[r²SCAN] Bi2FeO6 (001) (#136), outermost layer BiO2, subsurface BiO2: electron work function = 5.66 eV
[r²SCAN] ZrAu3 (#59): E_f = -0.55 eV atom⁻¹
[r2SCAN with HSE06 band edges] BeSeO3·H2O (#19), chlorine-for-oxygen substitution, under growth conditions most conducive to the defect, on the 4a site at (0.23, 0.42, 0.14) (remark: further charges may be stable): formation energy (charge +1, Fermi level at VBM) = -0.61 eV, formation energy (charge 0, Fermi level at VBM) = 3.07 eV, formation energy (charge -1, Fermi level at VBM) = 6.58 eV
[r²SCAN] D011 NiAl3, neutral aluminum-site vacancy, Wyckoff 4c, x = 0.49, y = 0.25, z = 0.92, aluminum-rich: energy of formation = 1.61 eV
[r²SCAN] Ba2LaAg5S6 (C2/m), (010) surface, ending in Ba2LaAg5S6 over Ba2LaAg5S6: isotropic surface stress f (tensile positive) = 0.2 N/m
[r2SCAN+rVV10] IrSbSe4 (100) (#12), outermost layer Se, subsurface Se and IrSb, from the bulk band edges: IP = 5.49 eV
[r2SCAN with HSE06 band edges] RbIn5S8 (#12), tin-for-indium substitution, 2d site at (0, 0.5, 0.5), at the chemical potential limit giving the lowest defect formation energy (remark: further charges may be stable): formation energy (charge +1, Fermi level at VBM) = -1.39 eV, formation energy (charge -1, Fermi level at VBM) = 2.80 eV
[r2SCAN+U] Ca(V0.375Sc0.625)2O4 (#14), statistically disordered mixed crystal: alloy mixing energy E_mix = 10.5 meV per atom, enthalpic interaction parameter = 0.157 eV per shared site, calculated density = 4.17 g/cm3, excess volume relative to Vegard's law = 0.1 %
[r²SCAN] Ir3Ge7 (211) (#229), outermost layer 4 Ge, subsurface 2 Ge and, on the other side, outermost layer 2 Ge, subsurface Ir3Ge3: mean surface energy γ = 1.06 J/m², mean direction-averaged surface stress (tensile positive) = 0.9 N/m
[r2SCAN with HSE06 band edges] Y4Ga2O9 (P21/c), Y on Ga's site, site 4e at 0.09 0.67 0.39, in the growth that favours it most: midgap formation energy = 0.93 eV
[r2SCAN+rVV10 with HSE06 band edges] C10H14Cl2N4O7P2 (#15), carbon-site vacancy, 8f (0.12, 0.17, 0.4), at equilibrium with the competing phases the host would decompose into (remark: further charges may be stable): midgap formation energy = 1.86 eV
[r²SCAN] TiO2, vacancy-assisted diffusion of substitutional lanthanum on titanium sites, rutile, q = -5 (remark: The guest and the vacancy have formal charges of one sign, so they may repel, and be kept together only by the definition; this method missed its lab check): three-dimensional diffusion barrier = 2.07 eV
[r2SCAN with HSE06 band edges] CaMgSe2 (#166), calcium-site vacancy: (2+/1-) charge transition level above the VBM = 0.46 eV, (2+/1-) charge transition level below the CBM = 2.91 eV, (1-/2-) charge transition level above the VBM = 0.56 eV, (1-/2-) charge transition level below the CBM = 2.81 eV
[r²SCAN] LaAgO2 (10-10) (#194), outermost layer AgO2, subsurface 2 La: surface formation energy = 0.62 J/m²
[r2SCAN+rVV10 with HSE06 band edges] Sn(IO3)4 (#2), chromium-for-tin substitution: unpaired electron count at charge +2 = 0.00, unpaired electron count at charge +1 = 1, unpaired electron count at charge 0 = 2, unpaired electron count at charge -1 = 3, unpaired electron count at charge -2 = 0.00, unpaired electron count at charge -3 = 1
[HSE06] GaAs, complex formed by antisite arsenic on the gallium sublattice and an oxygen-for-arsenic substitution: metastable (0/1-) charge transition level above the VBM = 1.04 eV, metastable (0/1-) charge transition level below the CBM = 0.31 eV
[HSE06] orthorhombic CaTiO3 (Pnma), Nb on Ti's site (remark: further charges may be stable; By its imaginary polar vibration the perfect crystal would distort at 0 K, and these numbers are for the undistorted form): (1+/0) charge transition level above the VBM = 3.92 eV, (1+/0) charge transition level below the CBM = 0.00 eV
[r²SCAN] B2 FeCo (#221): magnetic moment = 2.41 μ_B/atom [experiment: net moment = 2.42 μB/atom (at room temperature, by vibrating sample magnetometry, on an annealed powder)]
[HSE06] wolframite-type GaTaO4 (P2/c), Ga on Ta's site (remark: further charges may be stable): (1-/2-) charge transition level above the VBM = 1.48 eV, (1-/2-) charge transition level below the CBM = 3.70 eV
[r2SCAN+rVV10 with HSE06 band edges] ordered Mg0.5Zn0.5Se (#26), selenium-site vacancy, 2a site at (0, 0.17, 0.38): unpaired electron count at charge +2 = 0.00, unpaired electron count at charge 0 = 0.00, unpaired electron count at charge -1 = 1
[r2SCAN with HSE06 band edges] kyanite (Al2SiO5) (P-1), B on Si's site, site 2i at 0.21 0.7 0.07 (remark: further charges may be stable): (0/1-) charge transition level above the VBM = 2.38 eV, (0/1-) charge transition level below the CBM = 5.32 eV
[r2SCAN with HSE06 band edges] Li2CaGeO4 (I-42m), Ca vacancy, in the growth that favours it most: formation energy (charge +2, Fermi level at VBM) = 3.54 eV, formation energy (charge -1, Fermi level at VBM) = 5.34 eV, formation energy (charge -2, Fermi level at VBM) = 7.22 eV
[r2SCAN with HSE06 band edges] ZnO (#186), nitrogen-for-oxygen substitution, Wyckoff site 2b, x = 1/3, y = 2/3, z = 0.96 (remark: further charges may be stable): unpaired electron count at charge 0 = 1, unpaired electron count at charge -1 = 0.00
[r²SCAN] Hf4CN3 (Pm-3m), (100) surface, ending in Hf2CN over Hf2N2: electron work function = 2.69 eV